15R-carborundum (R3m, rhombohedral), +1.5% shear strain between [0001] and [11-20] by GFN1-xTB (tight binding) (remark: doubtful) → CBM effective mass 0.54 m0; vs measured: unstrained SiC (15R, R3m): electron mass = 1 m_e
CrMo4N8Zr3 (P3m1, trigonal) by PET-OMat-S (machine-learned potential) (remark: without LO-TO splitting) → highest-frequency Γ mode without LO–TO splitting 567 cm-1
AsBaCaO6Y (F-43m, cubic) by PBE → cell parameter a 8.161 Å, D_calc 5.343 g cm⁻³, mean NN distance 2.108 Å
BaPbZr2O6 (Amm2), at 6 GPa by r2SCAN (remark: doubtful) → directionally averaged hole effective mass (harmonic mean) 1.629 m0
HgMn3STe3 (P3m1, trigonal), on the lattice of Mg3HgSTe3 by LDA (remark: doubtful) → electronic DOS in a window of about ±0.2 eV centered on the Fermi energy 0.272 states/eV per atom, spin polarization around the Fermi energy -33.44 %
AlGa2N6Sc3 (P3m1, trigonal) by r2SCAN → theoretical Eg^dir 2.977 eV
AgAuCl3Cs (Ama2, orthorhombic), +1.2% biaxial strain in the (001) plane by BLYP (remark: doubtful) → directionally averaged hole effective mass (harmonic mean) 3.709 m0
AuNi7 (Fm-3m, cubic) by EAM (force field) → K0 168 GPa
MoSe2Te2Zr (Cm, monoclinic), -1% uniaxial strain along [001] by PBE+D3(BJ) → longest Se–X distance (X = first-shell neighbor) 2.630 Å, average transverse strain 0.275 %
L10 PtZn (P4/mmm), -2.4% biaxial strain in the (001) plane by MACE-MPA-0 (machine-learned potential) → volume per atom 14.3 Å^3/atom; vs measured: unstrained PtZn (P4/mmm): volume = 14.40 Å³/atom (diffraction)
wurtzite gallium monophosphide, +3% biaxial strain in the (11-20) plane by PBEsol → strain energy Es 19.63 meV atom⁻¹, mean in-plane stress (negative in compression) 5.193 GPa
PdIrGeSi (Pmn21) by PET-OMat-S (machine-learned potential) → lowest optical-branch frequency at the BZ center (negative for an imaginary mode) 85.36 cm-1